Calculated properties

Calculations on Al6GaBAs8 (space group P3m1) with PBEsol yield a volume of 21.7 Å³ per atom.

With PET-OMat-S+D3(BJ) (machine-learned potential), we obtain for 1T-hafnium diselenide (space group P-3m1, trigonal) a volume of 24.3 Å³ per atom.

With SevenNet-l3i5 (machine-learned potential), we obtain for cubic Li2PtSb (space group F-43m, cubic) a volume of 16.1 Å³ per atom.

Calculations on orthorhombic perovskite barium titanate with r2SCAN+rVV10 yield a volume of 12.8 Å³ per atom. Measurements on BaTiO3 (Amm2) find a volume of 12.87 Å³/atom (diffraction).